Computed values

Q: What does PBE0 give for SiH3Br (monobromosilane) (Cmc2_1) (at a pressure of 4 GPa)?
A: The calculated smallest valence-to-conduction band gap at the same k-point is 6.464 eV.

Task: estimate the HSE06 result for V5Pd (Cmmm).
Answer: volume per atom 13 A^3/atom

Q: What does HSE06 give for TiS (titanium monosulphide) (P-6m2) (+1.5% shear, axes [1-100] and [0001])?
A: The average DOS within approximately ±0.2 eV of the Fermi level is 0.102 states/eV per atom, the strain energy per atom is 1.612 meV atom⁻¹ and the τ_shear is 2.378 GPa.

Q: What does DD-RSH-CAM give for InAl2N3 (P3m1) (-1.5% uniaxial strain along [0001])?
A: The calculated smallest valence-to-conduction band gap at the same k-point is 2.825 eV.

Task: estimate the r2SCAN result for PdAuNiSn2 (P3m1) ((10-10) plane strained biaxially by +1%, remaining dimensions unchanged).
Answer: calculated bandgap energy 0.0 eV

As measured, unstrained Hg0.5Cd0.5C2N2S2 (I-4) has a highest zone-centre phonon of 2120 cm⁻¹ (FTIR absorption).
Q: What does PBEsol give for ordered Hg0.5Cd0.5C2N2S2 (I-4) (ε_[100] = +3%, uniaxial) (remark: without LO-TO splitting)?
A: The highest optical phonon frequency at Γ is 2160 cm^-1.

Q: What does PET-OMat-S (machine-learned potential) give for Sr2YScPt4Zn2 (C222) (remark: without LO-TO splitting)?
A: The highest optical phonon frequency at Γ is 227 cm^-1.

Task: estimate the SCAN0 result for ordered In0.5Al0.5Sb0.25As0.75 (P-4m2) (ε_[001] = +0.75%, uniaxial).
Answer: calculated smallest valence-to-conduction band gap at the same k-point 1.858 eV

Q: What does r2SCAN give for ZnBeSe2 (I-42d) (+3% shear, axes [110] and [001]) (remark: without LO-TO splitting)?
A: The highest optical phonon frequency at Γ is 516 cm^-1.

Task: estimate the PBEsol result for RbKAuAs (Ama2) (remark: doubtful).
Answer: average high-frequency dielectric constant 7.293 and n_avg (long-wavelength limit, mean over directions) 2.701

Task: estimate the rVV10 result for Nb2CP2 (C2/m).
Answer: formation energy per atom -0.4 eV atom⁻¹

Q: What does PBEsol give for Co4ZrTaSi4 (Cmmm) (+0.8% biaxial strain in the (001) plane)?
A: The volume per atom is 13 A^3/atom.

Q: What does PBEsol give for NaBO2 (Cmc21) (+1.5% uniaxial strain along [010])?
A: The calculated smallest valence-to-conduction band gap at the same k-point is 4.281 eV.

Q: What does r2SCAN give for PbAg2S2 (P-3m1)?
A: The K_0 is 65 GPa.

Q: What does HSE06+D3 give for TiClI3 (P6_3mc) (at a pressure of 3 GPa)?
A: The lattice parameter a is 7.906 angstrom, the lattice constant c is 6.300 angstrom, the crystallographic density D_x is 4.519 g/cm^3, the mean NN distance is 2.365 angstrom, the shortest center-to-vertex distance in the Cl coordination polyhedron is 2.162 angstrom and the longest Cl–X distance (X = first-shell neighbor) is 2.162 angstrom.

Task: estimate the PBEsol result for Sn7C (Pmm2) (+1.5% uniaxial deformation along [001], cell otherwise fixed).
Answer: lowest optical phonon frequency at Γ (imaginary shown as negative) 32.88 cm^-1

Task: estimate the HISS result for CaSe2 (Cmcm).
Answer: volume per atom 27 A^3/atom

Q: What does HSE06 give for ordered PdNiGe0.5Si0.5 (P4mm)?
A: The volume per atom is 13 A^3/atom.

Task: estimate the HSE06 result for BaAu2PbTe4 (I222).
Answer: K_0 20 GPa

Task: estimate the HSE06 result for Hf2CrN (Immm) (remark: doubtful: it relaxed to a cell whose proportions differ from the given one's by over 8%).
Answer: average DOS within approximately ±0.2 eV of the Fermi level 0.429 states/eV per atom, electron spin polarization in an energy window around E_F 26.09 % and maximum spin magnetic moment on a single atom 2.629 μB

Task: estimate the HSE06 result for Ti5Si (Cmmm).
Answer: average DOS within approximately ±0.4 eV of the Fermi level 0.689 states/eV per atom

Task: estimate the PBEsol+D3(BJ) result for In5N4Sb (I-4).
Answer: formation energy per atom 0.0 eV atom⁻¹

Q: What does PBEsol give for SrMgAlNbO6 (F-43m)?
A: The average high-frequency dielectric constant is 4.715, the energy at which optical absorption first reaches 10 per micrometre is 3.697 eV, the optical reflectivity at a wavelength of 589 nm is 17.07 %, the n(589 nm) is 2.408, the imaginary part of the refractive index at 589 nm is 0.000 and the n(193 nm) is 1.592.

When unstrained C (diamond, Fd-3m) is measured, the band gap is 5.5 eV.
Task: estimate the r2SCAN result for C (carbon) (Fd-3m) ((110) plane strained biaxially by +3%, remaining dimensions unchanged).
Answer: calculated bandgap energy 4.0 eV